{"compound": "RhRu₅", "space_group": "Pmm2, no. 25", "system": "+1.5% uniaxial strain along [100]", "method": "DFT-PBEsol", "calculated band gap E_g [eV]": 0.00}
{"compound": "Hf6ZrTaN8", "space_group": "Fmm2", "method": "DFT-PBEsol", "V/N [Å³ per atom]": 11.3}
{"compound": "Cr6Cu2CN", "space_group": "Fm-3m", "system": "+3.6% biaxial strain in the (111) plane, other dimensions held", "method": "DFT (LDA)", "calculated band gap E_g [eV]": 0.00}
{"compound": "MgO₂Zn", "space_group": "Pmc2₁, no. 26", "system": "+4.5% shear strain between [001] and [100]", "method": "vdW-DF", "E_strain [meV atom⁻¹]": 3.601, "tangential stress [GPa]": 2.019}
{"compound": "gallium monoarsenide", "method": "RPBE", "V/N [Å³ per atom]": 25.2, "measured": "volume = 22.59 Å³/atom (diffraction)"}
{"compound": "MoSe₈W₃", "system": "isolated sheet, +1% biaxial strain in its plane", "method": "DFT-r2SCAN", "E_strain [meV atom⁻¹]": 2.812, "average in-plane stress σ_2D (+ tensile, − compressive) [N/m]": 1.467}
{"compound": "ReS₂TaTe₂", "space_group": "Imm2, no. 44", "system": "+3% biaxial strain in the (010) plane", "method": "DFT-r2SCAN", "N(E) within ~0.4 eV of E_F [states/eV per atom]": 0.474, "E_strain [meV atom⁻¹]": 13.67, "mean in-plane stress (negative in compression) [GPa]": 2.949}
{"compound": "Si₄TiZr", "space_group": "F222, no. 22", "system": "+1.6% biaxial strain in the (010) plane", "method": "DFT-r2SCAN", "lattice constant a [Å]": 5.030, "b [Å]": 8.461, "lattice constant c [Å]": 8.914, "theoretical density [g/cc]": 4.403, "average nearest-neighbor distance [Å]": 2.635, "smallest first-neighbour distance of silicon [Å]": 2.613}
{"compound": "Ge₂NbO₆Sc", "space_group": "Amm2, no. 38", "system": "-1% biaxial strain in the (001) plane", "method": "DFT-PBE", "V/N [Å³ per atom]": 13.9}
{"compound": "BaHf₂O₆Sr", "space_group": "Fm-3m, no. 225", "method": "rev-vdW-DF2", "calculated band gap E_g [eV]": 3.71}
{"compound": "copper aluminium ditelluride", "space_group": "P3m1, no. 156", "system": "-2% biaxial strain in the (0001) plane", "method": "DFT-PBE", "lowest Γ-point phonon frequency excluding acoustic modes (imaginary reported as negative) [1/cm]": 34.85}
{"compound": "Cl₄MgZn", "system": "isolated sheet", "method": "DFT-PBE", "calculated band gap E_g [eV]": 4.94}
{"compound": "O₆Pb₂SnZr", "space_group": "P4mm, no. 99", "method": "DFT-PBE", "V/N [Å³ per atom]": 14.6}
{"compound": "ScGeBi3Se7", "space_group": "P3m1", "system": "+5.4% shear strain between [0001] and [11-20]", "method": "HSEsol", "calculated E_g^dir [eV]": 1.025}
{"compound": "CGaSc₃", "space_group": "Pm-3m, no. 221", "method": "DFT-PBEsol", "remark": "doubtful", "N(E) within ~0.2 eV of E_F [states/eV per atom]": 0.169}
{"compound": "CoRh", "space_group": "R-3m, no. 166", "system": "+1.6% uniaxial strain along [0001]", "method": "DFT-PBEsol", "net spin moment [Bohr magnetons per atom]": 1.08}
{"compound": "Ga₃In₄P₇", "space_group": "R3m, no. 160", "method": "PBE+D3", "directionally averaged hole effective mass (harmonic mean) [m₀]": 0.147}
{"compound": "AlGaN₂", "space_group": "Pmn2₁, no. 31", "method": "DFT-PBE", "lattice constant a [Å]": 3.172, "b [Å]": 5.495, "lattice constant c [Å]": 5.137, "theoretical density [g/cc]": 4.625, "average nearest-neighbor distance [Å]": 1.916, "shortest Ga–X distance (X any atom) [Å]": 1.955}
{"compound": "AgMg₂Zn", "space_group": "Fm-3m, no. 225", "method": "DFT-r2SCAN", "lowest Γ-point phonon frequency excluding acoustic modes (imaginary reported as negative) [1/cm]": 91.21}
{"compound": "MoO₆W", "system": "isolated sheet, +1.5% uniaxial strain along a shortest lattice vector", "method": "rev-vdW-DF2", "remark": "doubtful", "conduction band minimum below the vacuum level [eV]": 7.34}
{"compound": "GaN₂Sc", "space_group": "P3m1, no. 156", "method": "SevenNet-0 (machine-learned potential)", "lowest Γ-point phonon frequency excluding acoustic modes (imaginary reported as negative) [1/cm]": 133.4}
{"compound": "GeNi₃PtSi₃", "space_group": "Pm, no. 6", "method": "PET-OMat-S (machine-learned potential)", "remark": "without LO-TO splitting", "highest Γ-point phonon frequency [1/cm]": 405}
{"compound": "B₂HfZr", "space_group": "P4/mmm, no. 123", "method": "LAK", "V/N [Å³ per atom]": 14.7}
{"compound": "Cs₂Pd₃Se₄", "space_group": "Fddd, no. 70", "method": "AM05", "remark": "doubtful: it includes the strain energy of another functional's geometry", "ΔE_f [eV per atom]": -0.79}